Q: What does r2SCAN give for tetragonal PbTiO3 (P4mm) (+2.25% shear strain between [110] and [001])?
A: The hole effective mass mh* harmonically averaged over directions is 0.542 m_e, the strain energy Es is 1.084 meV/atom and the shear component of the stress tensor is 1.169 GPa.

Task: estimate the r2SCAN result for triclinic KB3S5 (#1).
Answer: atomic volume 20.8 Å^3/atom

Q: What does PBEsol give for tetragonal calcium bismuth iodide (Ca2BiI) (#123)?
A: The frequency of the lowest Γ-point optical mode (negative values denote imaginary frequencies) is 39.43 cm-1.

Q: What does PBEsol give for tetragonal intermetallic Li3MgTl4 (#115)?
A: The formation energy is -0.13 eV per atom.

Task: estimate the PET-OMat-S (machine-learned potential) result for tetragonal beryllium mercury telluride (BeHg4Te5) (#82).
Answer: formation energy -0.19 eV per atom

Task: estimate the PBEsol result for CaSeO3 (P21/c).
Answer: avg. NN distance at the Se site (3 neighbors) 1.723 angstrom

Task: estimate the BLYP result for orthorhombic intermetallic RhNiPd4 (#38).
Answer: net spin moment 0.55 μB per atom

Task: estimate the PBEsol result for rhombohedral Rb3SbF6 (#146) (biaxially strained by -1% in the (0001) plane) (remark: doubtful).
Answer: hole effective mass mh* harmonically averaged over directions 5.092 m_e

Q: What does PBEsol+DMFT give for trigonal intermetallic Y3PdCd2 (#164)?
A: The largest long-lived d-shell local moment in the paramagnetic state is 0.011 Bohr magnetons, the largest instantaneous d-shell magnetic moment is 0.732 Bohr magnetons and the quasiparticle mass enhancement 1/Z is 1.003.

Q: What does r2SCAN give for rhombohedral manganese tungsten oxide (Mn3WO6) (#148) (remark: not the ground state; doubtful)?
A: The conduction-band effective mass is 1.84 m_e.

Q: What does PBEsol give for hexagonal La2O3 (P-3m1) (remark: doubtful)?
A: The hole effective mass mh* harmonically averaged over directions is 1.558 m_e.

Q: What does evGW0@r2SCAN give for rhombohedral Al2CF2 (#166)?
A: The theoretical Eg is 3.17 eV.

Experiment gives Cd0.25Mg0.75Te (alloy, F-43m) a band gap of 2.8 eV (film).
Task: estimate the HLE17 result for orthorhombic ordered Cd0.25Mg0.75Te (#25).
Answer: theoretical lowest direct bandgap 2.620 eV

Q: What does r2SCAN give for orthorhombic intermetallic La2AgAuGa4 (#38)?
A: The atomic volume is 21.2 Å^3/atom.

Q: What does r2SCAN give for a sheet of ordered As2S1.5Te1.5?
A: The theoretical Eg is 1.00 eV.

Task: estimate the MGGAC result for tetragonal barium cobalt gold nitride (Ba2CoAuN) (#123).
Answer: near-Fermi-level density of states (DOS, window half-width ≈ 0.2 eV) 0.449 states/eV per atom